Computed values

DFT-r2SCAN gives Ni3Pd3AgBi in Amm2 (no spin) a theoretical energy band gap of 0.00 eV.
WC gives monoclinic Ga2ZnCu2S5 in Cm a theoretical energy band gap of 0.66 eV.
DFT-HSE06 gives hexagonal Hf3YN4 in P63/mmc a theoretical energy band gap of 0.00 eV.
DFT-HSE06 predicts that orthorhombic Cu3IrTa4 in Pmmm (+2.25% uniaxial deformation along [010], cell otherwise fixed) has a theoretical energy band gap of 0.00 eV.
DFT (LDA) predicts that tetragonal V2CsS2O in P4/mmm has a theoretical energy band gap of 0.00 eV.
DFT-HSE06 predicts that Cs4Au2AsP in Amm2 has a theoretical energy band gap of 1.45 eV.
MS1 predicts that Ti4AuAsO2 in P-6m2 has a theoretical energy band gap of 0.00 eV.
DFT-HSE06 predicts that hexagonal YCsS2 in P63/mmc has a theoretical energy band gap of 3.18 eV.
rev-vdW-DF2 gives orthorhombic ethanedinitrile in Pbca a theoretical energy band gap of 4.47 eV.
evGW0@PBEsol predicts that trigonal GaIn7Se4S4 in P3m1 (under 1 GPa pressure) has a theoretical energy band gap of 1.31 eV.
In the lab, BaZrO3 (cubic perovskite, Pm-3m) shows a band gap of 4.74 eV (UV-visible transmittance). evGW@r2SCAN predicts that tetragonal BZO in I4/mcm has a theoretical energy band gap of 5.49 eV.
WC gives PtCd4 in Ccce (on the lattice of PtSn4) a theoretical energy band gap of 0.00 eV.